DFT (r2SCAN) gives YNi2Ga2 (space group I4/mmm) a net magnetization of 0.00 Bohr magnetons per atom. hybrid DFT (HSE06) predicts that potassium thallium fluoride (KTlF<sub>4</sub>) (space group P3<sub>1</sub>21) has a net magnetization of 0.00 Bohr magnetons per atom. r2SCANh gives lithium metaaluminate (space group I-42d) a net magnetization of 0.00 Bohr magnetons per atom. DFT (r2SCAN) gives PbLaSbO<sub>6</sub> (space group P6<sub>3</sub>22) a net magnetization of 0.00 Bohr magnetons per atom. DFT (r2SCAN) gives Ca2FeReO6 (space group P21/c) a net magnetization of 0.30 Bohr magnetons per atom. In the lab, it shows a saturation moment per atom of 0.312 μB (polycrystal, 4 K, extraction magnetometry at 30 T). r2SCAN+rVV10 predicts that 1T-niobium(IV) selenide has a net magnetization of 0.00 Bohr magnetons per atom. DFT (r2SCAN) predicts that the Li-Cu-Zn compound Li<sub>2</sub>Cu<sub>3</sub>Zn (space group R-3m) has a net magnetization of 0.00 Bohr magnetons per atom. DFT (r2SCAN) gives nickel platinum telluride (NiPtTe<sub>2</sub>) (space group R3m) a net magnetization of 0.00 Bohr magnetons per atom. DFT (r2SCAN) gives sodium lithium aluminum hydride (NaLi<sub>2</sub>AlH<sub>6</sub>) (space group P2<sub>1</sub>) a net magnetization of 0.00 Bohr magnetons per atom. DFT (r2SCAN) predicts that the Cs-Au compound Cs<sub>2</sub>Au<sub>5</sub> (space group P6<sub>3</sub>/mmc) has a net magnetization of 0.00 Bohr magnetons per atom. r2SCAN+rVV10 predicts that nickel thorium iodide (NiThI) (space group P-3m1) has a net magnetization of 0.00 Bohr magnetons per atom. DFT (r2SCAN) gives A15 Ta<sub>3</sub>Au a net magnetization of 0.11 Bohr magnetons per atom.